{"formula": "ordered LiCd0.5Zn0.5P", "sg": "No. 160", "case": "(11-20) slab, 4.2 Å thick film", "xc": "PBE0@PBE", "calculated smallest direct gap [eV]": 2.814}
{"formula": "Zn2SeTe", "sg": "P3m1", "case": "(11-20) surface, 8.2 Å film", "xc": "DFT-LDA", "calculated smallest direct gap [eV]": 1.925, "lab value": "bulk ZnSe0.5Te0.5 (alloy, F-43m): band gap = 2.3 eV"}
{"formula": "BiSbSeTe2", "sg": "No. 6", "case": "freestanding sheet, 1L", "xc": "HSE06@PBE", "calculated smallest direct gap [eV]": 1.246}
{"formula": "B1 zinc monoxide", "case": "(001) slab, 14.9 Å thick film", "xc": "vdW-DF-cx", "calculated smallest direct gap [eV]": 2.332, "lab value": "bulk ZnO (P63mc): band gap = 3.4 eV (298 K)"}
{"formula": "PAsO4", "sg": "No. 62", "case": "freestanding sheet, N = 2 layers", "xc": "HSE06@PBE", "calculated smallest direct gap [eV]": 5.966}
{"formula": "B2 KCl", "sg": "Pm-3m", "case": "(110) surface, 13.2 Å film", "xc": "PBE0@PBE", "calculated smallest direct gap [eV]": 6.270, "lab value": "bulk KCl (rock-salt, Fm-3m): band gap = 8.5 eV (approximate)"}
{"formula": "CaLiAs", "sg": "P-62m", "case": "(10-10) surface, 12.4 Å film", "xc": "GGA-PBE", "calculated smallest direct gap [eV]": 0.830}
{"formula": "ordered In0.75Ga0.25Te", "sg": "No. 121", "case": "(100) slab, 4.1 Å thick film", "xc": "GGA-PBEsol", "calculated smallest direct gap [eV]": 0.645}
{"formula": "Pb4SnSe5", "sg": "No. 139", "case": "(100) slab, 8.6 Å thick film", "xc": "HSE06 hybrid DFT", "calculated smallest direct gap [eV]": 1.298}
{"formula": "ordered Sn0.5Ge0.5Se", "sg": "No. 36", "xc": "HSE06@PBE", "calculated smallest direct gap [eV]": 0.539}
{"formula": "ordered GaTe0.5Se0.5", "sg": "No. 160", "case": "freestanding sheet, N = 4 layers", "xc": "HSE06@PBE", "calculated smallest direct gap [eV]": 0.882, "lab value": "GaTe0.5Se0.5 (alloy, monoclinic, C2/m): band gap = 1.8 eV (nanostructure, photoluminescence)"}
{"formula": "ordered W0.5Mo0.5Se1.5Te0.5", "sg": "No. 31", "xc": "HSE06@PBE", "calculated smallest direct gap [eV]": 1.339}
{"formula": "lithium bismuthate", "sg": "No. 167", "case": "(11-20) slab, 10.9 Å thick film", "xc": "HSE06@PBE", "calculated smallest direct gap [eV]": 1.088, "lab value": "bulk LiBiO3 (Pccn): optical gap = 1.8 eV (diffuse reflectance)"}
{"formula": "SnGeO4", "sg": "P2/c", "case": "(001) surface, 5.1 Å film", "xc": "PBE+D3(BJ)", "calculated smallest direct gap [eV]": 2.721}
{"formula": "ordered Ge0.75Sn0.25", "sg": "No. 156", "case": "(11-20) slab, H-terminated 6.2 Å slab", "xc": "r2SCAN meta-GGA", "calculated smallest direct gap [eV]": 2.226}
{"formula": "Na3Cl2I", "sg": "P-3m1", "case": "(11-20) surface, 8.5 Å film", "xc": "HSE06 hybrid DFT", "calculated smallest direct gap [eV]": 4.375}
{"formula": "geikielite (magnesium titanium trioxide)", "sg": "No. 148", "case": "(0001) slab, 18.7 Å thick film", "xc": "HSEsol", "calculated smallest direct gap [eV]": 3.741, "lab value": "bulk MgTiO3 (R-3): band gap = 3.7 eV (298 K)"}
{"formula": "dithallium oxide", "sg": "No. 166", "xc": "DFT-LDA", "calculated smallest direct gap [eV]": 0.554}
{"formula": "ordered AlP0.5Sb0.5", "sg": "No. 160", "case": "(11-20) slab, 6.2 Å thick film", "xc": "DFT-LDA", "remark": "doubtful: the gap is so narrow that the bands may be crossed or inverted", "calculated smallest direct gap [eV]": 0.040}
{"formula": "SiO2", "case": "(10-10) film, about 7 Å thick, with S for the outermost O", "xc": "HSE06@PBE", "calculated smallest direct gap [eV]": 2.635}
{"formula": "GeSb2SeTe3", "sg": "R3m", "case": "sheet, 2 layers", "xc": "r2SCAN+rVV10", "remark": "doubtful: the gap is so narrow that the bands may be crossed or inverted", "calculated smallest direct gap [eV]": 0.108}
{"formula": "3C-carborundum", "case": "(110) slab, H-terminated 9.3 Å slab", "xc": "DFT-LDA", "calculated smallest direct gap [eV]": 1.964, "lab value": "bulk SiC (cubic, F-43m): smallest direct gap = 6.0 eV (300 K)"}
{"formula": "ordered LiCl0.6Br0.4", "sg": "No. 166", "case": "(11-20) slab, 7.2 Å thick film", "xc": "DFT-LDA", "calculated smallest direct gap [eV]": 4.598}
{"formula": "ordered Sc0.8Al0.2N", "sg": "No. 12", "case": "(100) slab, 18.0 Å thick film", "xc": "r2SCAN meta-GGA", "remark": "doubtful: the gap is so narrow that the bands may be crossed or inverted", "calculated smallest direct gap [eV]": 0.104}